Calculated properties

HSE06 run on Mn3NiN (space group #115) finished: mean atomic volume = 12.6 Å³ per atom [observed: Mn3NiN (Pm-3m): volume 11.74 Å³/atom (diffraction)]
AM05 run on Hf2N2Se (space group #164) finished: mean atomic volume = 14.7 Å³ per atom
optB88-vdW run on CaMnTe2O8 (space group #12) finished: mean atomic volume = 14.1 Å³ per atom
SG4 run on In5N4As (space group #44) finished: mean atomic volume = 17.4 Å³ per atom
HSE06 run on inverse perovskite Sc3InN, uniaxially strained by -2% along [111] finished: mean atomic volume = 17.4 Å³ per atom [observed: unstrained Sc3InN (Pm-3m): volume 17.60 Å³/atom (diffraction)]
PBEsol run on Ti8PbGe3 (space group #44) finished: mean atomic volume = 16.0 Å³ per atom
LDA run on ordered Cd0.4Hg0.4Zn0.2Se (space group #160), +1.2% (10-10) biaxial strain finished: mean atomic volume = 27.0 Å³ per atom
BEEF-vdW run on ordered BaPtZn0.5Cd0.5 (space group #12) finished: mean atomic volume = 28.7 Å³ per atom
HSE12s run on L12 PtPd3 finished: mean atomic volume = 14.9 Å³ per atom
r2SCAN+D3(BJ) run on InBrCl2 (space group #1) finished: mean atomic volume = 28.3 Å³ per atom
HSEsol run on GeSi6C (space group #160) finished: mean atomic volume = 17.8 Å³ per atom
PBEsol run on ordered In0.75Al0.25As0.5P0.5 (space group #156) finished: mean atomic volume = 25.4 Å³ per atom
r2SCAN run on ordered Sn0.375Si0.625 (space group #121) finished: mean atomic volume = 25.2 Å³ per atom
PET-OMAD-S (machine-learned potential) run on LaYGaZn (space group #216) finished: mean atomic volume = 23.5 Å³ per atom
PBEsol run on In3AlSb3As (space group Cm) finished: mean atomic volume = 31.4 Å³ per atom
HISS run on TaO (space group #166), at 4 GPa finished: mean atomic volume = 10.6 Å³ per atom [observed: TaO (Fm-3m) at ambient pressure: volume 10.81 Å³/atom (diffraction)]
PBEsol run on CaPdH6 (space group #166) finished: mean atomic volume = 8.8 Å³ per atom
MACE-MPA-0 (machine-learned potential) run on LaCuOS (space group #67) finished: mean atomic volume = 18.3 Å³ per atom [observed: LaCuOS (P4/nmm): volume 17.00 Å³/atom (diffraction)]
r2SCAN+rVV10 run on TaRu3 (space group #194) finished: mean atomic volume = 14.4 Å³ per atom
Hartree-Fock run on Ca2ZnO3 (space group #12) finished: mean atomic volume = 12.7 Å³ per atom
r2SCAN+rVV10 run on ordered WNbS0.5Se3.5 (space group #156) finished: mean atomic volume = 21.1 Å³ per atom
MACE-MPA-0 (machine-learned potential) run on ZnIn4P4S (space group #160) finished: mean atomic volume = 25.6 Å³ per atom
PBEsol+D3(BJ)-ATM run on Al3InO4 (space group Amm2) finished: mean atomic volume = 13.8 Å³ per atom
PBEsol run on Mg2CdO3 (space group #15) finished: mean atomic volume = 10.7 Å³ per atom
WC run on ZrGeO4 (space group #65), +3% (001) biaxial strain finished: mean atomic volume = 11.6 Å³ per atom [observed: unstrained ZrGeO4 (I41/a): volume 10.41 Å³/atom (diffraction)]
HSE06 run on Ag2HgGeS4 (space group #121) finished: mean atomic volume = 23.4 Å³ per atom
r2SCAN+D4 run on Cs3Br2Cl (space group #63) finished: mean atomic volume = 46.1 Å³ per atom
r2SCAN run on Ta5Fe (space group #123), -2.4% (100) biaxial strain finished: mean atomic volume = 16.5 Å³ per atom
r2SCAN run on TiPd2In (space group Fm-3m) finished: mean atomic volume = 16.4 Å³ per atom
AM05 run on GaY2Ag (space group Fm-3m) finished: mean atomic volume = 22.8 Å³ per atom
LDA run on ordered Mo0.25W0.75Se2 (space group #187) finished: mean atomic volume = 21.8 Å³ per atom
PET-OMat-S (machine-learned potential) run on Pb5C4Ge (space group #119) finished: mean atomic volume = 21.7 Å³ per atom